[GGA-PBEsol] PbBe3O4 in P-62c (remark: doubtful; without LO-TO splitting): highest zone-center phonon = 930 cm-1
[LDA] cubic SrTiO3 in Pm-3m (remark: without LO-TO splitting): highest zone-center phonon = 559 cm-1 [measured: highest zone-centre phonon = 546 cm⁻¹ (cubic perovskite, earlier experimental reports)]
[GGA-PBEsol] TiSi in Cmmm, +3.38% shear strain between [010] and [001] (remark: without LO-TO splitting): highest zone-center phonon = 366 cm-1
[LDA] ScGaZnO4 (scandium gallium zinc oxide) in R3m (remark: without LO-TO splitting): highest zone-center phonon = 673 cm-1
[PET-MAD-S 1.6 (machine-learned potential)] Pt4Ge3Si3 in P-6m2 (remark: without LO-TO splitting): highest zone-center phonon = 289 cm-1
[PET-OMat-S (machine-learned potential)] CsMo2O6 (cesium molybdenum oxide) in Fd-3m (remark: without LO-TO splitting): highest zone-center phonon = 502 cm-1
[optB88-vdW] GaP (gallium phosphide) in Fmm2 (remark: without LO-TO splitting): highest zone-center phonon = 416 cm-1 [measured: GaP (zinc blende, F-43m): highest zone-centre phonon = 367.3 cm⁻¹ (300 K, Raman scattering)]
[PET-OMAD-S (machine-learned potential)] Mg2Cd2S3Se in Cmmm, -1% biaxial strain in the (010) plane (remark: without LO-TO splitting): highest zone-center phonon = 298 cm-1
[GGA-PBEsol] KLaZr2O6 in P4/mmm (remark: without LO-TO splitting): highest zone-center phonon = 756 cm-1
[MACE-MPA-0 (machine-learned potential)] intermetallic MnNiAg2 in P4/mmm (remark: without LO-TO splitting): highest zone-center phonon = 192 cm-1
[optB88-vdW] AsCdClZn in P3m1 (remark: without LO-TO splitting): highest zone-center phonon = 244 cm-1
[PET-OMat-S (machine-learned potential)] CaCdCl4, sheet, -1.5% uniaxial strain in its plane, at right angles to a shortest lattice vector (remark: without LO-TO splitting): highest zone-center phonon = 262 cm-1
[GGA-PBEsol] SSeW, 2D form, strained +1% along both in-plane axes (remark: without LO-TO splitting): highest zone-center phonon = 415 cm-1
[EAM (force field)] intermetallic PtAu in P4/mmm, ε_biax = -1% in the (110) plane (remark: without LO-TO splitting): highest zone-center phonon = 147 cm-1
[MACE-MPA-0 (machine-learned potential)] Zr2TiNiSi4 (zirconium titanium nickel silicide) in Pm (remark: without LO-TO splitting): highest zone-center phonon = 362 cm-1
[GGA-PBEsol] Sn2ZrTiO6 (tin zirconium titanium oxide) in P4/mmm (remark: without LO-TO splitting): highest zone-center phonon = 757 cm-1
[SevenNet-l3i5 (machine-learned potential)] fluorite-type CoSi2, ε_biax = +2% in the (001) plane (remark: without LO-TO splitting): highest zone-center phonon = 330 cm-1
[SevenNet-l3i5 (machine-learned potential)] ordered Al0.75In0.25P in P-43m, ε_biax = +1% in the (001) plane (remark: without LO-TO splitting): highest zone-center phonon = 388 cm-1
[LDA] B2 CuZr, ε_biax = +3% in the (111) plane (remark: without LO-TO splitting): highest zone-center phonon = 184 cm-1
[MACE-MPA-0 (machine-learned potential)] Sb2Ga2PAs3 in R3m (remark: without LO-TO splitting): highest zone-center phonon = 347 cm-1
[PET-OMat-S (machine-learned potential)] intermetallic MnFeNi2 in Pmmm (remark: not the ground state; doubtful: it relaxed to a cell whose proportions differ from the given one's by over 8%; without LO-TO splitting): highest zone-center phonon = 275 cm-1
[PET-OMat-S (machine-learned potential)] Ru3NiSi4 (ruthenium nickel silicide) in R3 (remark: without LO-TO splitting): highest zone-center phonon = 418 cm-1
[Stillinger-Weber (force field)] Hg2Se3Te3Zn4 in P3m1, shear strain of +4.5% between the [11-20] and [0001] directions (remark: without LO-TO splitting): highest zone-center phonon = 313 cm-1
[MACE-MPA-0 (machine-learned potential)] ZrGeSi2S8 in I-4 (remark: without LO-TO splitting): highest zone-center phonon = 392 cm-1
[PET-OMat-S (machine-learned potential)] PbFe2SnO6 (lead iron tin oxide) in R3 (remark: without LO-TO splitting): highest zone-center phonon = 622 cm-1
[SevenNet-0 (machine-learned potential)] ZrPtS4 (zirconium platinum sulfide), 2D form, uniaxial ΔL/L_0 = +2% along the in-plane direction orthogonal to a shortest lattice vector (remark: without LO-TO splitting): highest zone-center phonon = 317 cm-1
[LDA] GeS, 2D form (remark: without LO-TO splitting): highest zone-center phonon = 341 cm-1
[PET-MAD-S 1.6 (machine-learned potential)] B2 AlRu, lattice parameters set to RuGa values (remark: without LO-TO splitting): highest zone-center phonon = 308 cm-1
[GGA-PBEsol] chalcopyrite MgP2Si in I-42d (remark: without LO-TO splitting): highest zone-center phonon = 480 cm-1
[GGA-PBEsol] Ge3P4 in P31c (remark: without LO-TO splitting): highest zone-center phonon = 389 cm-1
[GGA-PBE] rock-salt AsSc, ε_biax = +1% in the (001) plane (remark: without LO-TO splitting): highest zone-center phonon = 237 cm-1
[GGA-PBE] NbN in I41md, -2.25% biaxial strain in the (001) plane (remark: without LO-TO splitting): highest zone-center phonon = 584 cm-1